Compound & Space group & Case & Functional & Remark & Result & expt. \\
\hline
tetragonal KNi₂Ge₂ & I4/mmm & - & r2SCAN & - & net moment 0.00 μB/atom & - \\
tetragonal NaAlTe₂ & I4/mcm & - & r2SCAN & - & density 4.30 g/cm³; energy above competing phases 12 meV/atom; cohesive energy 3.13 eV/atom & - \\
Sc3AgGa2 & P-3m1 & (01-11) surface & r2SCAN & - & surface energy 1.37 J/m2 & - \\
CoB & Pnma & - & r2SCAN & - & mean surface energy of the equilibrium shape 2.81 J/m²; share of the equilibrium shape on its main form of face 31 %; flatness of the equilibrium shape 1.1; elongation of the equilibrium shape 1.14; sphericity of the equilibrium shape 0.93; formation energy of a 5 nm particle -0.116 eV per atom & - \\
Pd2Au5Zn & Pbam & (201) surface & r2SCAN & on (201), S next to Pd and Zn, H to Au and Pd & energy of H2S's fragments side by side in r2SCAN -0.79 eV & - \\
CaYRuH6 & F-43m & - & r2SCAN & - & energy of formation -0.63 eV/atom & - \\
tetragonal Zr₃GeO₈ & I-42m & - & DD-r2SCANH with spin-orbit coupling & - & calculated band gap 6.48 eV & - \\
1T-TaSe₂ & - & scheme: MBD-FI, parts: layers & HSE06 without dispersion (on r2SCAN+rVV10's structures) & - & exfoliation energy in HSE06 without a dispersion term 2.5 meV/Å² & - \\
monoclinic TaTeCl₉ & C2/c & - & HSE06 & - & calculated least direct gap 3.77 eV; calculated band gap with spin-orbit coupling 3.68 eV & - \\
cubic Cu₃AsS₄ & P-43m & - & HSE06 & - & calculated band gap 0.00 eV & Cu3AsS4 (Pmn21): band gap 1.24 eV \\
MgCd3Te4 & Amm2 & - & r2SCAN & - & net moment 0.00 μB/atom & - \\
cubic AgGe₃Te₄ & Pm-3m & neutral V(Ge), germanium chemical potential at its upper limit & r2SCAN+rVV10 & - & defect formation energy 0.20 eV & - \\
rhombohedral CeCr(BO₃)₂ & R-3 & - & r2SCAN+U & - & energy of formation -2.96 eV/atom & - \\
monoclinic Y₃Au₄Al₇ & C2/m & - & r2SCAN & - & shear modulus 62 GPa; Young's modulus 155 GPa & - \\
Mg5SeS4 & I4/mmm & - & r2SCAN+rVV10 & - & volume 18.0 Å³/atom & - \\
monoclinic TlAuCl₄ & C2/c & - & HSE06 & - & calculated least direct gap 2.46 eV; calculated band gap with spin-orbit coupling 2.50 eV & - \\
tetragonal PbPd₃P₁₆F₄₈ & I-4m2 & - & r2SCAN+rVV10 & - & density 2.64 g/cm³; energy above competing phases 103 meV/atom; cohesive energy 4.08 eV/atom & - \\
delta′-NbN(10-10) slab & - & - & PBEsol & - & surface energy 2.60 J/m2 & - \\
orthorhombic CaBi₂Ta₂O₉(111) slab & - & - & r2SCAN & - & surface energy 1.01 J/m2 & - \\
trigonal Hg₄CdTe₅ & P3m1 & - & r2SCAN+rVV10 & - & volume 34.8 Å³/atom & - \\
Zn2SnSiN4 & Pmn21 & - & r2SCAN & - & calculated band gap 1.60 eV & - \\
rhombohedral BaSrO₂ & R-3m & - & r2SCAN0 & - & net moment 0.00 μB/atom & - \\
triclinic CeHf₇O₁₆ & P1 & - & G0W0 from r2SCAN, before the exciton & - & calculated band gap by G0W0, before the exciton 4.93 eV & - \\
orthorhombic Zn₂TiO₄ & Imma & Agᵢ & the study of a defect (r2SCAN, against HSE06's band edges, with one trapped carrier's self-interaction removed) & - & defect's formation energy in mid-gap, under the growth that favours it 2.96 eV; interstitial's formation energy in mid-gap, from its element 2.96 eV & - \\